- HgZnSeTe (Pmm2, no. 25), +0.5% biaxial strain in the (100) plane: Stillinger-Weber (force field) volume 28 Å³/atom
- Al2AsSb (P3m1, no. 156): PBEsol volume 26 Å³/atom
- Zn5Mg3S8 (Pm, no. 6), +1% biaxial strain in the (100) plane: r2SCAN volume 21 Å³/atom
- PtNi2Fe (Pmmm, no. 47): PBEsol volume 12 Å³/atom
- VNbN2 (P-6, no. 174), +3% biaxial strain in the (0001) plane: PET-OMat-S (machine-learned potential) volume 10 Å³/atom
- MnZrSiO5 (P-1): PBE+U volume 13 Å³/atom
- NaLaTi2O6 (P4/mmm), +2% biaxial strain in the (110) plane: PBE volume 12 Å³/atom
- Sn2S3Se (Cm, no. 8), Cm order with 33% unlike pairs: PBE+D3(BJ) volume 23 Å³/atom
- type-VIII clathrate Si, +3.6% uniaxial strain along [001]: SevenNet-l3i5 (machine-learned potential) volume 23 Å³/atom; vs expt.: unstrained Si (Fd-3m): volume = 20.02 Å³/atom (298 K, diffraction)
- ilmenite-type SnMnO3 (R-3, no. 148), -2.25% biaxial strain in the (0001) plane: SevenNet-l3i5 (machine-learned potential) volume 12 Å³/atom; vs expt.: unstrained SnMnO3 (R-3): volume = 12.02 Å³/atom (diffraction)
- HfSi2O6 (C2, no. 5): PET-OMAD-S (machine-learned potential) volume 16 Å³/atom
- AuMn (P4/nmm): PBEsol (remark: not the ground state) volume 15 Å³/atom